First-principles data

In$_2$Ga$_5$P$_7$ (space group I$\bar{4}$m2, no. 119) / HSE06 hybrid DFT / calculated smallest direct gap 2.096 eV
AlB$_4$P$_3$As$_2$ (space group R3m, no. 160), pressurized to 6 GPa / HSE06 hybrid DFT / calculated smallest direct gap 2.373 eV
Al3NPAs (space group P3m1), +1% uniaxial strain along [1-100] / CAM-B3LYP / calculated smallest direct gap 2.918 eV / energy relative to the unstrained cell 0.669 meV/atom / uniaxial stress, positive in tension 1.032 GPa
Al7NAs6 (space group R3) / HISS / calculated smallest direct gap 2.536 eV
HfSiGe$_2$O$_8$ (space group Cmm2, no. 35) / r²SCAN+rVV10 / calculated smallest direct gap 3.079 eV
MgZnO$_2$ (space group P3m1, no. 156), +2% equibiaxial strain in (0001), other strain components zero / r2SCAN meta-GGA / calculated smallest direct gap 2.053 eV; vs lab value: MgZnO2 (alloy, P63mc): band gap 4.5 eV (film)
indium gallium aluminum nitride InGaAl2N4 (space group R3m) / PBE0 / calculated smallest direct gap 2.899 eV
Al$_5$Sb$_3$Te$_3$ (space group Pmm2, no. 25) / sX-LDA / calculated smallest direct gap 1.164 eV